{"formula": "N18ScSi17Ti36", "sg": "P-6m2", "xc": "r2SCAN", "total magnetic moment per atom [μ_B/atom]": 0.00}
{"formula": "Ba2CaLi2N6Si2Sr", "sg": "Cc", "xc": "r2SCAN+U ΔSCF, scaled to measurement", "estimated position of the lowest-energy 4f–5d absorption of trivalent cerium [eV]": 1.54}
{"formula": "Fe3Pt", "sg": "Pm-3n", "xc": "BEEF-vdW", "enthalpy of formation [eV/atom]": -0.12}
{"formula": "Ba2CaHfH2O4", "sg": "P4/mbm", "xc": "r2SCAN", "enthalpy of formation [eV/atom]": -2.62}
{"formula": "Ga3AlO6", "sg": "Pna21", "xc": "r2SCAN+rVV10", "theoretical minimum vertical gap between the valence and conduction bands [eV]": 3.67, "lab value": "Al0.5Ga1.5O3 (alloy, monoclinic beta, C2/m): band gap = 5.15 eV (film, XPS energy loss onset)"}
{"formula": "AlOs4ScTaTi", "sg": "P4/mmm", "case": "(211) surface plane", "xc": "r2SCAN", "surface energy per unit area [J m-2]": 3.09}
{"formula": "Al2GeSe4", "sg": "R-3m", "xc": "r2SCAN+rVV10", "theoretical band gap Eg [eV]": 1.26}
{"formula": "CaO6SrTi2", "sg": "Pmc21", "xc": "r2SCAN", "shear elastic modulus [GPa]": 92, "Young's modulus E [GPa]": 230}
{"formula": "Ni7CuSi16", "sg": "Fm-3m", "case": "interstitial H", "xc": "r2SCAN", "M_tot(host cell + one H atom) − M_tot(host cell) [μ_B]": 0.00}
{"formula": "InO9V3", "sg": "C2/c", "xc": "HSE06", "theoretical band gap Eg [eV]": 4.20}
{"formula": "BaCaCu4La6N8", "sg": "Amm2", "xc": "r2SCAN", "volume [Å3/atom]": 17.6}
{"formula": "Zr3N4", "sg": "Pnma", "xc": "r2SCAN", "density ρ [g/cc]": 6.62, "energy relative to competing phases [meV/atom]": 70, "cohesive energy (E_coh) [eV/atom]": 6.90, "lab value": "Zr3N4 (phase not stated): density = 5.9 g/cm³"}
{"formula": "AlSi5Ti3", "sg": "Cmcm", "xc": "r2SCAN", "total magnetic moment per atom [μ_B/atom]": 0.00}
{"formula": "PbBeF4", "sg": "Pnma", "xc": "r2SCAN+rVV10", "density ρ [g/cc]": 6.53, "energy relative to competing phases [meV/atom]": -36, "cohesive energy (E_coh) [eV/atom]": 4.85}
{"formula": "Y7Th2C3N3F6", "sg": "P3m1", "xc": "r2SCAN", "Wulff shape flatness": 3.46, "weighted surface energy of the Wulff shape [J m-2]": 0.65, "formation energy at a particle size of 5 nm [eV/atom]": -2.312, "sphericity of the equilibrium crystal shape": 0.68}
{"formula": "NbRbTe2", "sg": "P63/mmc", "case": "(0001) surface plane", "xc": "r2SCAN+rVV10", "surface energy per unit area [J m-2]": 0.51}